DFT results

PET-MAD-S 1.6 (machine-learned potential) gives CdZn4Se5 [I-4m2] a mean atomic volume of 23.9 Å³ per atom.
DFT (PBE) gives ordered PtGe0.5Si0.5 [No. 31] a mean atomic volume of 16.1 Å³ per atom.
PBE+D3(BJ) gives ordered BiBr0.5I2.5 [No. 8] a mean atomic volume of 41.4 Å³ per atom.
EAM (force field) predicts that PdAu [No. 166] has a mean atomic volume of 15.8 Å³ per atom.
MACE-MPA-0+D3(BJ) (machine-learned potential) predicts that In4Se3S [C2/m] has a mean atomic volume of 29.6 Å³ per atom.
DFT (PBE) predicts that GaAl3PSbAs2 [Amm2] has a mean atomic volume of 24.4 Å³ per atom.
Experimentally, MgO (Fm-3m) has a volume of 9.33 Å³/atom (diffraction). DFT-LDA predicts that magnesium oxide (MgO) [No. 123] has a mean atomic volume of 15.2 Å³ per atom.
r2SCAN meta-GGA predicts that AgC [No. 194] has a mean atomic volume of 15.3 Å³ per atom.